With DFT (r2SCAN), we obtain for Ti13Sn8N7 [#160] a formation energy of -1.11 eV atom⁻¹.

With DFT (r2SCAN), we obtain for the (121) surface of Be8Ge8BiP15 [P1] (remark: may be polar) a surface energy of 1.09 J/m^2.

Calculations on Rh2TlAs2 [#139] with DFT-PBEsol yield an atomic volume of 20.4 Å³ per atom.

With DFT (r2SCAN), we obtain for CsGaSe2 [#119] a net magnetization of 0.00 μB/atom.

Calculations on GaMoO4 [#12] with DFT (r2SCAN) yield an energy relative to competing phases of 84 meV atom⁻¹.

With DFT (r2SCAN), we obtain for Ba4Nb12O19 [#65] an atomic volume of 13.4 Å³ per atom.

Calculations on NbAs [#129] with DFT (r2SCAN) yield a computed band-gap energy of 0.00 eV. As measured, NbAs (I41md) has a band gap of 0 eV (metallic, no gap).

Calculations on NaLi2Mg6Ga3Te12 [#121] with hybrid DFT (HSE06) yield a computed E_g^SOC of 2.46 eV.

With DFT (r2SCAN), we obtain for HfPt5Zn2 [#139] a G of 86 GPa and an E-modulus of 228 GPa.

Calculations on PbO [#72] with G0W0 with spin-orbit coupling yield a computed band-gap energy of 3.02 eV. Experiment gives PbO (α-PbO litharge, tetragonal, P4/nmm) a band gap of 1.92 eV.

With hybrid DFT (HSE06), we obtain for BaAgAsS3 [#14] a computed smallest direct band-gap energy E_g,dir of 2.85 eV.

Calculations on NdCuO3 [#57] with hybrid DFT (HSE06) (remark: 4f levels left out) yield a computed band-gap energy of 2.42 eV.